First-principles data

With PBEsol, we obtain for Mg3Zn2CdO6 (space group P31m) a calculated smallest direct gap of 1.263 eV.
Experiment gives Mg2SiO4 (forsterite, Pnma) a band gap of 8.7 eV (300 K, normal-incidence specular reflectance). With HSE06@PBE, we obtain for Mg2SiO4 (space group Pbam) a calculated smallest direct gap of 6.584 eV.
Calculations on Al3B3As4P2 (space group Amm2) with HSE06@PBE yield a calculated smallest direct gap of 1.070 eV.
Calculations on ordered Cd0.2Zn0.8Te (space group I-4m2) (+1.5% biaxial strain in the (001) plane) with LDA yield a calculated smallest direct gap of 1.020 eV.
Calculations on NaCsGeCl6 (space group F-43m) with vdW-DF-cx yield a calculated smallest direct gap of 1.458 eV.
Measurements on YNbO4 (C2/c) find an optical gap of 4.1 eV (absorbance spectrum). With PBE, we obtain for monoclinic YNbO4 a calculated smallest direct gap of 3.765 eV.
Calculations on Ag2SnBr6 (space group Fm-3m) (on the lattice of K2SnBr6) with r²SCAN+D3(BJ) yield a calculated smallest direct gap of 1.458 eV.
With PBEsol, we obtain for ScH2F (space group P4/mmm) a calculated smallest direct gap of 2.015 eV.
With rSCAN, we obtain for ordered K0.25Li1.75O (space group P-43m) a calculated smallest direct gap of 4.722 eV.
In the lab, MgGeO3 (Pbca) at ambient pressure shows an optical gap of 5.68 eV (polycrystal, 295 K, diffuse reflectance). Calculations on ilmenite-type MgGeO3 (space group R-3) (at 3 GPa) with r2SCAN yield a calculated smallest direct gap of 4.964 eV.
Calculations on Mg3Zn5SSe7 (space group Pm) with PBE0@PBE yield a calculated smallest direct gap of 3.295 eV.
Calculations on CdZn2O3 (space group Imm2) (-0.75% biaxial strain in the (001) plane) with PBEsol (remark: doubtful: the gap is so narrow that the bands may be crossed or inverted) yield a calculated smallest direct gap of 0.068 eV.
With r²SCANh, we obtain for Na2ClF (space group P4/mmm) a calculated smallest direct gap of 6.800 eV.
With HSE06, we obtain for Y2CdSe4 (space group P-6m2) (at 1.5 GPa) a calculated smallest direct gap of 1.757 eV.
In experiments on AgInO2 (R-3m), the smallest direct gap is 3.0 eV (3-layer polytype, powder, diffuse reflectance). With PBE0@PBE, we obtain for delafossite AgInO2 (space group R-3m) a calculated smallest direct gap of 3.272 eV.
Calculations on Sn5S8Se2 (space group P-3m1) (P-3m1 order with 20% unlike pairs) with HSE06@PBE yield a calculated smallest direct gap of 1.956 eV.